WMoS2Se2 in Cm, no. 8, two-dimensional crystal, 2 layers thick
functional: LDA (VWN)
calculated energy gap: 1.10 eV
measured: WMoS2Se2 (alloy, P63/mmc): optical gap = 1.74 eV (nanostructure, UV-Vis absorbance)

Cu3Ir in Pm-3m, no. 221
functional: r2SCAN
calculated energy gap: 0.00 eV

Rb2S (rubidium sulfide), (111)-oriented slab, approximately 9 Å thick, with K on the outermost Rb sites
functional: HSE06@PBE
calculated energy gap: 2.76 eV

MgCdZn2O4(11-20) surface in P3m1, no. 156, 6.7-Å-thick slab
functional: PBE
calculated energy gap: 1.27 eV